YSn3 in Fm-3m, no. 225 (at 3 GPa) was studied in PBEsol, where its lowest ω_opt(Γ) (< 0 if imaginary) equals 84.94 1/cm. CdZnO2 in P3m1 (-1% uniaxial strain along [0001]) was studied in PBEsol, where its lowest ω_opt(Γ) (< 0 if imaginary) equals 32.50 1/cm. delafossite CuInO2 ((11-20) plane strained biaxially by +2.25%) was studied in PBE, where its lowest ω_opt(Γ) (< 0 if imaginary) equals 114.9 1/cm. LaMoP3 in Ama2 was studied in SevenNet-0 (machine-learned potential) (remark: doubtful: it relaxed to a cell whose proportions differ from the given one's by over 8%), where its lowest ω_opt(Γ) (< 0 if imaginary) equals -141.7 1/cm. SnSi3 in Fmm2 (+1.5% biaxial strain in the (010) plane, other dimensions held) was studied in PBE, where its lowest ω_opt(Γ) (< 0 if imaginary) equals 99.46 1/cm. Within PBEsol, In3BN4 in Pm, no. 6 is found to have a lowest ω_opt(Γ) (< 0 if imaginary) of -477.8 1/cm. ZrNb2IrSi4 in Pm, no. 6 was studied in PET-OMat-S (machine-learned potential), where its lowest ω_opt(Γ) (< 0 if imaginary) equals 81.38 1/cm. ordered Mg0.5Zn0.5O in Pmn2_1, no. 31 was studied in PBE, where its lowest ω_opt(Γ) (< 0 if imaginary) equals 111.9 1/cm, its average electronic part of the relative permittivity equals 3.724 and its static refractive index n(0) averaged over directions equals 1.930. Within SevenNet-0+D3(BJ) (machine-learned potential), ordered Sr0.5Ca0.5HfO3 in P4/mmm, no. 123 is found to have a lowest ω_opt(Γ) (< 0 if imaginary) of -126.6 1/cm. Within SevenNet-0 (machine-learned potential), In2Y3Al3N8 in Cm, no. 8 is found to have a lowest ω_opt(Γ) (< 0 if imaginary) of 54.54 1/cm. TiSi4C5 in P3m1 was studied in GFN1-xTB (tight binding), where its lowest ω_opt(Γ) (< 0 if imaginary) equals 99.71 1/cm. TiSiC2 in P3m1, no. 156 was studied in PBE, where its lowest ω_opt(Γ) (< 0 if imaginary) equals 95.02 1/cm. Sc3Y2N5 in Immm, no. 71 was studied in MACE-MPA-0 (machine-learned potential), where its lowest ω_opt(Γ) (< 0 if imaginary) equals 140.6 1/cm. ScN in P6_3mc, no. 186 (using the GaN cell parameters) was studied in PBEsol, where its lowest ω_opt(Γ) (< 0 if imaginary) equals 121.4 1/cm, its average electronic part of the relative permittivity equals 6.913, its static refractive index n(0) averaged over directions equals 2.629 and its linear birefringence (e-ray index minus o-ray index) equals 0.057. Measurements on ScN (Fm-3m) find an electronic permittivity of 8.3 (film, spectroscopic ellipsometry). Measurements on unstrained ScN (Fm-3m) find a refractive index of 2.46. Cd3In2SiO8 in Cm was studied in MACE-MPA-0 (machine-learned potential), where its lowest ω_opt(Γ) (< 0 if imaginary) equals 32.26 1/cm. Al2NP in P3m1, no. 156 (uniaxial [1-100] strain of +1.2%) was studied in PET-OMAD-S (machine-learned potential), where its lowest ω_opt(Γ) (< 0 if imaginary) equals 141.1 1/cm.